formula  symmetry  functional  bulk modulus [GPa]  expt.
NiGaGe  #216  r2SCAN  121  -
YSc$_{2}$O$_{4}$  #63  PBEsol  184  -
NaLi$_{3}$CuAgSb$_{2}$  #25  r²SCAN+rVV10  52  -
pyrite-type SnN$_{2}$  -  r2SCAN  211  bulk modulus = 219 GPa
Cu$_{2}$MgTe$_{2}$  #164  r²SCAN+rVV10  64  -
RbSrFe4P4  P4/mmm  r2SCAN  49  -
Nb$_{2}$CAs MAX phase  -  r2SCAN  216  bulk modulus = 224 GPa (295 K, synchrotron X-ray diffraction in a diamond anvil cell to 41 GPa)
HgGaAsBr2  Fddd  r²SCAN+rVV10  32  -
Cu$_{2}$NiTiO$_{4}$  #10  r²SCAN+U  160  -
PbO  #129  r2SCAN  24  bulk modulus = 23.1 GPa (powder, high-pressure X-ray diffraction)
CaY$_{2}$BiTe$_{2}$  #71  r²SCAN+rVV10  55  -
CsRb$_{3}$(SeH)$_{2}$I$_{2}$  #166  r²SCAN+rVV10  12  -
ScGaTi$_{2}$TaSbO$_{12}$  #8  r2SCAN  209  -
B6Sc2Zn  Pmma  r2SCAN  188  -
KLaP$_{2}$S$_{6}$  #14  r²SCAN+rVV10  29  -
BeMoOF$_{4}$  #85  r²SCAN+U+rVV10  64  -